Simulation summary

formula; space group; case; method; result; expt.
Ca2Pt2GaSn3; Cm; -; r²SCAN; "a-axis length 10.82 angstrom; b 4.384 angstrom; lattice parameter c 7.379 angstrom; density 8.501 g/cm^3; mean nearest-neighbour distance 2.783 angstrom; conventional unit cell angle β 90.17 degrees"; -
HgSb2SeSCl2; Cm; +2% biaxial strain in the (100) plane; rSCAN; calculated min. direct gap 1.583 eV; -
Hf2TaV3C4; P-3m1; on the lattice of Ti2TaV3C4; optB86b-vdW; "D(E) averaged from about 0.2 eV below to about 0.2 eV above EF 0.490 states/eV per atom; spin polarization near EF 9.67 %; max. atomic spin moment ms 0.698 μB"; -
CoGa3; P42/mnm; -; HSE06; formation enthalpy -0.17 eV per atom; formation enthalpy -118 kJ/mol (give or take 0.023, by high-temperature direct synthesis calorimetry)